First-principles data

When SnGe2Si3N8 (space group Pm) is calculated with PBE+D3(BJ), the computed maximum gap around the Fermi energy is 2.485 eV and the computed HOMO-LUMO gap is 2.485 eV. We ran PBE+rVV10L on Mn substituting for Si (site 2 of 3) in Ge7Si3 (space group R3m) (11.1% Mn) (remark: doubtful: the moment doesn't fit the electron count, so bands are partly filled on this k-mesh) and found that its net spin magnetization integrated over the cell is 3.446 μB and its largest local spin magnetic moment μ_spin is 3.304 μB. We ran rSCAN on NaLi3Nb4O12 (space group R3) and found that its conduction-band effective mass is 1.52 mₑ. We ran PET-OMat-S (machine-learned potential) on a neutral missing P atom (next to 4 Nb and 2 Ta) in ordered Ta0.5Nb0.5P (space group Imm2) (36-atom supercell, referenced to the pure elements) and found that its formation energy E_f is 4.09 eV. When an Al2 As3 B2 Sb1(010) slab (space group Cm) (7.4 Å thick film) is calculated with GGA-PBEsol, the IP is 4.87 eV. We ran HSE06@PBE on a chalcopyrite magnesium silicon arsenide(110) slab (space group I-42d) (6.3 Å thick film) and found that its computed band-gap energy is 0.94 eV. In experiments on bulk MgSiAs2 (I-42d), the band gap is 1.83 eV. We ran GGA-PBEsol on the (010) surface of In3Ga2P3As2 (space group Imm2) (4.1 Å film) and found that its computed band-gap energy is 1.05 eV. When a Ca1 Co2 P2(100) slab (space group I4/mmm) (3.9 Å thick film) is calculated with revPBE (remark: doubtful: it includes the strain energy of another functional's geometry), the surface energy γ is 1.39 J m⁻². When a zinc-blende aluminium phosphide(110) slab (3.9 Å thick film) is calculated with revPBE+D3(BJ), the IP is 6.12 eV. When a (10-10) film of MgCd2Zn3O6 (about 10 Å thick ({11-20} on the underlying hexagonal axes)) is calculated with GGA-PBE, the IP is 5.77 eV. We ran GGA-PBE on a (001) slab of iridarsenite (iridium diarsenide) (8.5 Å thick film) (remark: doubtful: it includes the strain energy of another functional's geometry) and found that its surface energy γ is 1.22 J m⁻². When neutral antisite Si on the P sublattice in pyrite-type silicon diphosphide (supercell of 24 atoms, under phosphorus-rich conditions) is calculated with DFT-LDA (remark: doubtful: it includes the strain energy of another functional's geometry), the formation energy E_f is 1.66 eV. When a Br1 Pb1 S2 Sb1(100) slab (space group C2/m) (13.7 Å thick film) is calculated with r²SCAN, the computed min. direct gap is 1.219 eV. We ran SevenNet-l3i5 (machine-learned potential) on Al1 Cr1 Mo1 (space group I4mm) and found that its mean atomic volume is 14.0 Å^3/atom. When ordered Ta0.25Nb0.75N (space group P-6m2) is calculated with GGA-PBEsol, the average DOS within approximately ±0.4 eV of the Fermi level is 0.203 states/eV per atom, the isotropic shear modulus μ (Hill approximation) is 218.3 GPa, the E_VRH is 541.7 GPa, the single-crystal elastic constant C11 is 639.6 GPa, the single-crystal elastic constant C12 is 225.0 GPa and the single-crystal elastic constant C13 is 184.7 GPa. When the (100) surface of Hf4AuCu (space group C2/m) (11.4 Å film) is calculated with GGA-PBE, the surface energy γ is 2.65 J m⁻². We ran r²SCAN on an As1 Ga2 N1(100) slab (space group Pmn21) (7.1 Å thick film) and found that its mean nearest-neighbour distance is 2.037 angstrom, its slab thickness between the outermost nuclei is 6.427 angstrom and its shortest interatomic distance is 1.875 angstrom. When As8 Ge3 K4 Na4 Si1 (space group C2) is calculated with PET-OMAD-S (machine-learned potential), the mean atomic volume is 27.6 Å^3/atom. We ran r²SCAN on a thin film exposing the (001) face of Al2 Co1 (with a thickness of about 8 Å) (remark: doubtful) and found that its computed band-gap energy is 0.00 eV. We ran PET-OMat-S (machine-learned potential) on an ordered PtGe0.5Si0.5(100) slab (space group Pmn21) (7.3 Å thick film) and found that its surface energy γ is 1.18 J m⁻². We ran GGA-PBE on an Au1 Sn1 Y1(10-10) slab (space group P63mc) (12.2 Å thick film) and found that its workfunction is 4.49 eV. We ran DFT-LDA on a Cu substitutional on Mn in Ga1 Mn1 Ni1 (space group P63/mmc) (on 1 of 12 sublattice sites) and found that its average DOS within approximately ±0.4 eV of the Fermi level is 0.680 states/eV per atom, its spin polarization around the Fermi energy is -22.76 %, its net spin magnetization integrated over the cell is 33.76 μB and its largest local spin magnetic moment μ_spin is 3.073 μB. We ran GGA-PBE on LaMnSi2 (space group Cmcm) and found that its total magnetic moment per atom is 0.48 Bohr magnetons per atom. As measured, it has a net moment of 0.45 μB/atom (extrapolated to infinite field, at 4.2 K, by magnetic measurements, on a polycrystal). We ran r²SCAN on a Se substitutional on Bi in Al5 Bi1 Sb4 (space group I-4m2) (on 1 of 5 sublattice sites) (remark: doubtful: it includes the strain energy of another functional's geometry) and found that its substitution energy is -0.35 eV.